When Sr2Fe2F9 (P2_1) is calculated with PBE+U, the a is 5.771 Å, the lattice constant b is 7.599 Å, the c lattice constant is 8.704 Å and the conventional-cell β is 92.40 degrees.
When Cd2In (I4/mmm) is calculated with PET-MAD-S 1.6 (machine-learned potential), the volume is 23.9 Å³/atom.
We ran PBEsol on thortveitite-type indium digermanate (C2/m) (uniaxial strain ε = +1% along [010]) and found that its CBM effective mass is 0.23 m_0.
We ran PBEsol on ordered Sn0.25Ge0.75O2 (P2) (+2% [001] uniaxial strain, lateral dimensions fixed) and found that its lowest Γ-point phonon frequency excluding acoustic modes (imaginary reported as negative) is 156.9 1/cm, its average electronic part of the relative permittivity is 4.841 and its n∞ (orientational average) is 2.200.
We ran PET-OMAD-S (machine-learned potential) on SrZrPd2Bi2 (R3m) (uniaxial strain ε = +1% along [1-100]) and found that its total energy per atom referenced to zero strain is 0.714 meV atom⁻¹ and its uniaxial tensile stress (negative in compression) is 0.909 GPa.
We ran PET-MAD-S 1.6 (machine-learned potential) on BaSrTi2O6 (Imm2) (-1.2% uniaxial strain along [100]) and found that its total energy per atom referenced to zero strain is 1.366 meV atom⁻¹ and its uniaxial tensile stress (negative in compression) is -2.957 GPa.
We ran optB86b-vdW on TiNb2TaC4 (P2/m) (biaxially strained by +1.6% in the (010) plane) and found that its density of states within about 0.2 eV of the Fermi energy is 0.352 states/eV per atom.
We ran PBEsol on MnZnO3 (R32) (biaxially strained by +1.5% in the (0001) plane) and found that its largest single-site spin moment (m_max) is 2.258 Bohr magnetons, its total energy per atom referenced to zero strain is 4.592 meV atom⁻¹ and its direction-averaged in-plane stress σip (positive for tension) is 5.137 GPa.
When Cs2HfS3 (P2_1/m) is calculated with GLLB-SC, the CBM effective mass is 0.83 m_0.
We ran PBE on AuBi (P4/mmm) and found that its density of states within about 0.4 eV of the Fermi energy is 0.423 states/eV per atom, its direction-averaged Drude plasma frequency is 8.614 eV, its unscreened plasma energy in the basal plane is 8.651 eV, its bare c-axis plasma frequency ωp,c is 8.540 eV, its direction-averaged ρλ is 8.719 10⁻¹⁶ Ω m² and its bulk resistivity × MFP, basal plane is 8.604 10⁻¹⁶ Ω m².
When LaY3O6 (R3) ((0001) biaxial strain, ε∥ = +2.4%, ε⊥ = 0) is calculated with HSE06@PBE, the calculated minimum direct band gap is 5.869 eV.
When ordered H2Mg0.5Zn0.5O2 (C2/m) (uniaxial strain ε = +0.75% along [010]) is calculated with PBEsol+D3(BJ), the calculated minimum direct band gap is 3.233 eV.
When titanium mononitride (TiN) (applied [110]–[001] shear of +1.8%) is calculated with MEAM (force field), the total energy per atom referenced to zero strain is 1.459 meV atom⁻¹ and the shearing stress (τ) is 2.724 GPa.
When Ta2CoCu (P4/mmm) is calculated with PET-OMat-S (machine-learned potential), the bulk modulus B is 189 GPa.
When NbAlN2 (P-3m1) (-1.2% biaxial strain in the (0001) plane) is calculated with PBE, the volume is 9.6 Å³/atom.
When Ru3IrO8 (C2/m) (biaxially strained by +0.75% in the (001) plane) is calculated with revTPSS, the density of states within about 0.4 eV of the Fermi energy is 0.501 states/eV per atom.
We ran LDA on Au4InAg (R3) (biaxially strained by +2% in the (0001) plane) and found that its density of states within about 0.2 eV of the Fermi energy is 0.330 states/eV per atom.
We ran MACE-MPA-0 (machine-learned potential) on PtCoNiSi6 (Imm2) and found that its Hill shear modulus is 37.50 GPa and its E_VRH is 104.1 GPa.
When LaAlO3 (I4/mcm) (+1.5% uniaxial strain along [001]) is calculated with PET-MAD-S 1.6 (machine-learned potential), the volume is 10.9 Å³/atom. When unstrained LaAlO3 (Pm-3m) is measured, the volume is 11.11 Å³/atom (diffraction).
When cubic rubidium cadmium trifluoride is calculated with BLYP (remark: without LO-TO splitting), the highest Γ-point phonon frequency is 352 1/cm.
When PtPd3Ni2Si3 (Amm2) (uniaxial strain ε = -1% along [001]) is calculated with PET-OMAD-S (machine-learned potential), the total energy per atom referenced to zero strain is 0.660 meV atom⁻¹ and the uniaxial tensile stress (negative in compression) is -1.638 GPa.
When titania (TiO2) (P3_221) is calculated with HSEsol, the calculated minimum direct band gap is 4.975 eV. Measurements on TiO2 (anatase, I41/amd) find a smallest direct gap of 3.98 eV (experiment quoted from earlier work).
We ran vdW-DF on TaWSe4 (C2/m) (uniaxial strain ε = +1% along [001]) (remark: doubtful) and found that its density of states within about 0.4 eV of the Fermi energy is 0.456 states/eV per atom.
We ran rigid-ion Morse (force field) on ordered MgGe0.5Si0.5O3 (R3) (remark: without LO-TO splitting) and found that its highest Γ-point phonon frequency is 892 1/cm.
We ran PET-OMat-S (machine-learned potential) on NbWSi4 (Amm2) and found that its bulk modulus B is 172 GPa.
When NbSi2C3 (P3m1) (biaxially strained by -3.6% in the (11-20) plane) is calculated with MS2, the density of states within about 0.4 eV of the Fermi energy is 0.260 states/eV per atom.
We ran HSE06 on CdLaScO4 (I4mm) and found that its calculated minimum direct band gap is 3.215 eV.
When DyHoFeSn2 (C2/m) is calculated with PBE, the volume is 23.8 Å³/atom.
We ran PBE on MgGeO2 (C2/m) and found that its volume is 12.7 Å³/atom.
When Sn2PF (Pmn21) is calculated with BLYP, the calculated minimum direct band gap is 1.023 eV.
When Hf3Fe4Ge4 (Immm) is calculated with PBE, the volume is 15.2 Å³/atom.
When orthorhombic dibarium silicate (Pnma) is calculated with PBEsol (remark: doubtful), the shortest center-to-vertex distance in the Ba coordination polyhedron is 2.594 Å.